DFT (PBEsol) predicts that 2-MnP4 (space group P-1) has an E_form of -0.47 eV per atom. revTPSS predicts that CeRhIn5 (space group P4/mmm) has an E_form of -0.47 eV per atom. HSE06+D3 gives NbI5 (space group P-1) an E_form of -0.44 eV per atom. Experimentally, NbI5 (phase not stated) has a formation enthalpy of -270 kJ/mol (298 K). r2SCANh gives PbF2 (space group Fm-3m) an E_form of -2.56 eV per atom. Experimentally, PbF2 (Fm-3m) has a formation enthalpy of -161.6 kcal/mol (β, 298 K). DFT (PBEsol) predicts that 2H-MoSe2 (space group P6_3/mmc) has an E_form of -0.71 eV per atom. In the lab, it shows a formation enthalpy of -234.4 kJ/mol, or -0.8098 eV/atom (298 K, fluorine combustion calorimetry). r2SCAN, corrected for spin-orbit coupling predicts that Ga2Sn2S5 (space group Pna2_1) has an E_form of -0.68 eV per atom. revPBE predicts that monoclinic SmNbO4 has an E_form of -2.98 eV per atom. HSEsol predicts that Ag3CuS2 (space group I4_1/amd) has an E_form of -0.15 eV per atom. DFT (PBEsol) gives monoclinic ZrO2 (space group P2_1/c) an E_form of -3.52 eV per atom. Experiment gives ZrO2 (P21/c) a formation enthalpy of -1101 kJ/mol (monoclinic). BEEF-vdW, with its ensemble's spread predicts that ErAu2 (space group I4/mmm) has an E_form of -0.86 eV per atom. vdW-DF2 predicts that O3-LiCoO2 has an E_form of -1.81 eV per atom. As measured, it has a formation enthalpy of -679.6 kJ/mol, or -1.761 eV/atom (powder, 300 K). DFT-LDA gives AlB2-type NbB2 (space group P6/mmm) an E_form of -0.78 eV per atom. Measurements on it find a formation enthalpy of -60 kcal/mol (298 K). HSE06 hybrid DFT gives HgIn2S4 thiospinel an E_form of -0.59 eV per atom. optB86b-vdW gives BaSn2S5 (space group Pccn) an E_form of -0.94 eV per atom. optB86b-vdW predicts that TlGaTe2 (space group I4/mcm) has an E_form of -0.35 eV per atom. DFT-LDA gives L21 Ru2MnGe an E_form of -0.17 eV per atom.